DFT results

| Compound | Symmetry | Theory | Atomic volume [A^3/atom] | measured |
|---|---|---|---|---|
| tetragonal SiS2 | I-42d | r2SCAN | 22 | volume = 21.34 Å³/atom (diffraction) |
| zinc-blende Sn0.5Ge0.5 | - | GFN1-xTB (tight binding) | 28 | - |
| ordered InTe0.5Se0.5 | P3m1, No. 156 | SevenNet-0+D3(BJ) (machine-learned potential) | 32 | - |
| BaAgAs | P63/mmc, No. 194 | PBEsol | 27 | volume = 27.32 Å³/atom (diffraction) |
| MgGe5O6 | Pmm2 | r²SCAN+rVV10 | 14 | - |
| HfAl4NbC6 | C2/m, No. 12 | MACE-MPA-0 (machine-learned potential) | 11 | - |
| Au6CdZrS6 | R3 | MACE-MPA-0+D3(BJ) (machine-learned potential) | 23 | - |
| In2Al2AsPBi2 | Cmm2 | PET-OMat-S (machine-learned potential) | 30 | - |
| ordered CeSi0.5Ge0.5 | Pmn21, No. 31 | LDA | 22 | - |
| Fe2PtPd | Pmmm, No. 47 | PET-OMat-S (machine-learned potential) | 13 | - |
| HfNI | R-3m | PBE+D3(BJ) | 20 | - |
| delta-zirconium dihydride | Fm-3m, No. 225 | PBE | 9 | ZrH2 (I4/mmm): volume = 9.13 Å³/atom (diffraction) |
| germanium-IV | - | r2SCAN | 21 | Ge (Fd-3m): volume = 22.63 Å³/atom (298 K, diffraction) |
| 4H-Ag | P63/mmc | r2SCAN | 17 | volume = 18.04 Å³/atom (diffraction) |
| ordered Ta0.5Nb0.5 | P21/m, No. 11 | PBEsol | 18 | - |
| HfSiN2O | Cm, No. 8 | PBE | 14 | - |
| HfSiC2 | P3m1, No. 156 | PBEsol | 13 | - |
| Hf4AgZnAl2Ga4 | P-1, No. 2 | PBEsol | 17 | - |
| Al (aluminum) | - | EAM (force field) | 17 | volume = 16.41 Å³/atom (diffraction) |
| ZnCd3O4 | P-43m | PBEsol | 15 | - |
| SnO2 (tin dioxide) | P3221, No. 154 | CHGNet 0.3.0+D3(BJ) (machine-learned potential) | 13 | SnO2 (P42/mnm): volume = 11.97 Å³/atom (diffraction) |
| V2CO | R-3m, No. 166 | LDA | 9 | - |
| β-indium monoselenide | - | LDA | 28 | - |
| ordered Al1.5Ga0.5CO | Pm, No. 6 | PBE+D3(BJ) | 12 | - |